trigonal Al4Co2O9 in P-3c1 by hybrid DFT (HSE06) → computed smallest direct gap 4.62 eV
tetragonal Ni3Ge in I4/mmm, (110) slab, spin-unpolarized by DFT (r2SCAN) → E_vac − E_F 4.74 eV
triclinic Y4Si3H4Br4F10 in P-1 by r2SCAN with independent particles and HSE06's gap → difference in optical absorption threshold between polarizations 2.61 eV, electronic contribution to the relative permittivity at the independent-particle level 3.24, photovoltaic efficiency limit for an absorber thickness of 500 nm 2.5 %, abs. coeff. (589 nm) 0.00 per μm
tetragonal yttrium diselenide in P4/nmm by DFT (r2SCAN) → intermediate-to-maximum principal plasma frequency ratio 1, solar absorptance α_s (flat surface) 47 %, plasmonic quality factor −ε_1/ε_2 at 1064 nm 5.83, reflectance (1064 nm) 72 %, polarization contrast in reflectance at 1064 nm 69 points
orthorhombic GaAgK2As2 in Ibam, temperature: 300 by Boltzmann equation in r2SCAN+rVV10 → mean phonon thermal conductivity κ_ph at room temperature calculated using r2SCAN with van der Waals corrections 0.84 W m⁻¹ K⁻¹, lowest directional κ_L at room temperature (r2SCAN, phonon BTE) 0.73 W m⁻¹ K⁻¹, max/min LTC anisotropy at room temperature (DFT-r2SCAN + BTE) 1.45, mean phonon Γ/ω at room temperature (r2SCAN BTE) 6.80 %, off-diagonal fraction κ_OD/κ_L at room temperature (BTE, r2SCAN) 20.00 %
rhombohedral Ta3AlSr2O11 in R-3c by hybrid DFT (HSE06) → computed E_g 5.55 eV
In4S3 in C2/m, temperature: 300 by Boltzmann equation in r2SCAN → mean phonon Γ/ω at room temperature (r2SCAN BTE) 8.60 %
tetragonal AlGa2Nb in I4/mmm by DFT (r2SCAN) → magnetic moment 0.00 μ_B/atom
monoclinic silicon(IV) oxide in P21 by DFT (r2SCAN) → ΔE_f -1.73 eV atom⁻¹ [experiment: SiO2 (P3221): formation enthalpy = -910.6 kJ/mol (298.15 K, CODATA key value)]
orthorhombic MgBa2AsP in Cmc21, (010) slab by r2SCAN+rVV10 → E_surf 0.78 J m-2
monoclinic RbHf6C2N4F21 in C2/m by r2SCANh → ΔE_f -3.33 eV atom⁻¹
cubic Ga5Se8 in F-43m by r2SCAN+rVV10 → magnetic moment 0.00 μ_B/atom
rhombohedral SrBeSiO7B2 in R3 by r2SCAN, of the electrons alone, at long wavelengths → double refraction 0.107, index of refraction 1.567
orthorhombic iron monoxide in Immm, double counting: following, bands: pbesol, kelvin: 600, wavelength: 633 by PBEsol+DMFT at 600 K with no U on the anions → PM-state gap in the DMFT optical-response calculation 1.0 eV, 633 nm optical reflectivity within DMFT 13 %, α_DMFT(λ = 633 nm) 0.2 per μm, photon energy at which an insulator's DMFT absorption coefficient reaches 5 μm⁻¹ 3.3 eV, share of incident solar energy absorbed by a 200 nm thin film in DMFT 9 %
hexagonal cobalt monotelluride in P63/mmc by DFT (r2SCAN) → elastic shear modulus 45 GPa, elastic modulus (E) 114 GPa
Au2SbAsTe2 in Cc by r2SCAN+rVV10 → bulk modulus K 38 GPa